Computed values

## VPt (Cmmm, No. 65)
r²SCAN results
volume: 14.1 Å³/atom
expt.: VPt (P4/mmm): volume 14.08 Å³/atom (diffraction)